{"formula": "AgAu", "sg": "P4/mmm", "xc": "GGA-PBEsol", "cell volume per atom [Å3/atom]": 16.7}
{"formula": "antifluorite Li2Se", "sg": "Fm-3m", "expt.": "volume 18.05 Å³/atom (diffraction)", "xc": "revPBE", "cell volume per atom [Å3/atom]": 18.9}
{"formula": "rock-salt SnP", "sg": "Fm-3m", "xc": "PET-OMat-S (machine-learned potential)", "cell volume per atom [Å3/atom]": 21.9}
{"formula": "α-BeO", "expt.": "volume 6.90 Å³/atom (diffraction)", "xc": "GGA-PBEsol", "cell volume per atom [Å3/atom]": 6.9}
{"formula": "ordered Zr0.5Hf0.5C", "sg": "P4/mmm", "xc": "GGA-PBE", "cell volume per atom [Å3/atom]": 12.8}
{"formula": "ZrTaSi", "sg": "Ima2", "xc": "GGA-PBEsol", "cell volume per atom [Å3/atom]": 17.2}
{"formula": "MoGe", "sg": "P-6m2", "xc": "GGA-PBEsol", "cell volume per atom [Å3/atom]": 15.5}
{"formula": "Ti4CN3", "sg": "Pm-3m", "xc": "r²SCAN", "cell volume per atom [Å3/atom]": 9.6}
{"formula": "rock-salt NbC", "case": "at 2 GPa", "expt.": "NbC (Fm-3m) at ambient pressure: volume 11.16 Å³/atom (diffraction)", "xc": "PET-OMAD-S (machine-learned potential)", "cell volume per atom [Å3/atom]": 10.9}
{"formula": "Nb2C", "sg": "P-3m1", "xc": "GGA-PBEsol", "cell volume per atom [Å3/atom]": 13.8}
{"formula": "NaInSe2", "sg": "R-3m", "case": "at 2 GPa", "expt.": "NaInSe2 (R-3m) at ambient pressure: volume 23.79 Å³/atom (diffraction)", "xc": "LDA", "cell volume per atom [Å3/atom]": 22.2}
{"formula": "ordered GaP0.75As0.25", "sg": "P-4m2", "xc": "GFN1-xTB (tight binding)", "cell volume per atom [Å3/atom]": 22.9}
{"formula": "B4C3", "sg": "R-3m", "xc": "GGA-PBEsol", "cell volume per atom [Å3/atom]": 6.3}
{"formula": "ordered KBr0.25Cl0.75", "sg": "Pm-3m", "xc": "GGA-PBE", "cell volume per atom [Å3/atom]": 33.9}
{"formula": "YGa2", "sg": "P6/mmm", "case": "at 2 GPa", "expt.": "YGa2 (P6/mmm) at ambient pressure: volume 21.10 Å³/atom (diffraction)", "xc": "GGA-PBE", "cell volume per atom [Å3/atom]": 20.7}
{"formula": "ordered Mg0.5Zn0.5Se", "sg": "P3m1", "xc": "PET-MAD-S 1.6+D3(BJ) (machine-learned potential)", "cell volume per atom [Å3/atom]": 24.1}
{"formula": "ilmenite-type CdTiO3", "expt.": "volume 11.85 Å³/atom (diffraction)", "xc": "AM05", "cell volume per atom [Å3/atom]": 11.9}
{"formula": "CdTe", "sg": "P63/mmc", "expt.": "CdTe (F-43m): volume 34.01 Å³/atom (diffraction)", "xc": "r²SCAN", "cell volume per atom [Å3/atom]": 28.5}
{"formula": "hexagonal close-packed Y", "expt.": "volume 33.79 Å³/atom (diffraction)", "xc": "AM05", "cell volume per atom [Å3/atom]": 31.6}
{"formula": "CaNi2P2", "sg": "I4/mmm", "xc": "r²SCAN", "cell volume per atom [Å3/atom]": 14.1}
{"formula": "ordered Cd0.5Zn0.5Se", "sg": "P-4m2", "case": "uniaxially strained by -2% along [001]", "xc": "PBE+D3(BJ)", "cell volume per atom [Å3/atom]": 25.3}
{"formula": "KO", "sg": "P63/mmc", "expt.": "KO (Cmce): volume 19.10 Å³/atom (diffraction)", "xc": "MACE-MPA-0 (machine-learned potential)", "cell volume per atom [Å3/atom]": 19.1}
{"formula": "LaRhGe3", "sg": "I4mm", "xc": "GGA-PBEsol", "cell volume per atom [Å3/atom]": 19.4}
{"formula": "ordered CdS0.5Se0.5", "sg": "P-4m2", "case": "uniaxially strained by +2% along [001]", "xc": "AM05", "cell volume per atom [Å3/atom]": 26.7}